Task: estimate the PBEsol result for Sc$_6$Se$_5$S [C2/m].
Answer: volume per atom 19.3 Å3/atom

Task: estimate the BEEF-vdW result for Ta$_2$SnTe$_6$ [C2/m].
Answer: volume per atom 30.9 Å3/atom

Task: estimate the r²SCAN+SOC result for La$_2$Ir$_2$Al$_2$Ga [C2/m].
Answer: volume per atom 20.9 Å3/atom

Task: estimate the r2SCAN result for TaO$_2$F [Imma].
Answer: volume per atom 15.2 Å3/atom

Q: What does PBEsol give for ZrTi2Nb3Ni9 [P1]?
A: The volume per atom is 13.1 Å3/atom.

Q: What does MACE-MPA-0 (machine-learned potential) give for Y$_2$Co$_2$IrRh [C2/m] (remark: not the ground state)?
A: The volume per atom is 16.9 Å3/atom.

Task: estimate the r2SCAN result for FeCo$_3$Ni$_2$ [P3m1].
Answer: volume per atom 10.9 Å3/atom

Q: What does r²SCAN+D4 give for B$_4$CO$_4$ [I$\bar{4}$]?
A: The volume per atom is 6.6 Å3/atom.

Q: What does PET-OMat-S (machine-learned potential) give for Mn$_6$Fe$_2$Co [Immm]?
A: The volume per atom is 11.1 Å3/atom.

Q: What does PBEsol give for LuZn2 [Imma]?
A: The volume per atom is 18.1 Å3/atom.

Task: estimate the r²SCAN+SOC result for Nb$_{10}$CuRh [C2/m].
Answer: volume per atom 17.1 Å3/atom

Task: estimate the PBEsol result for CsVMo$_2$O$_8$ [P$\bar{3}$m1].
Answer: volume per atom 18.5 Å3/atom
When CsVMo2O8 (P-3m1) is measured, the volume is 18.45 Å³/atom (diffraction).

Task: estimate the vdW-DF-C09 result for 2H-WS2 [P63/mmc].
Answer: volume per atom 17.4 Å3/atom
Experiment gives it a volume of 17.68 Å³/atom (diffraction).

Task: estimate the r2SCAN result for Cu$_2$GeSe$_3$ [Cc].
Answer: volume per atom 21.5 Å3/atom
Experimentally, it has a volume of 21.48 Å³/atom (293 K, diffraction).

Task: estimate the PET-OMat-S (machine-learned potential) result for BaCoTe2O8 [C2/m].
Answer: volume per atom 17.4 Å3/atom

Task: estimate the PET-OMat-S (machine-learned potential) result for MgRh$_2$Si [Cmcm].
Answer: volume per atom 14.6 Å3/atom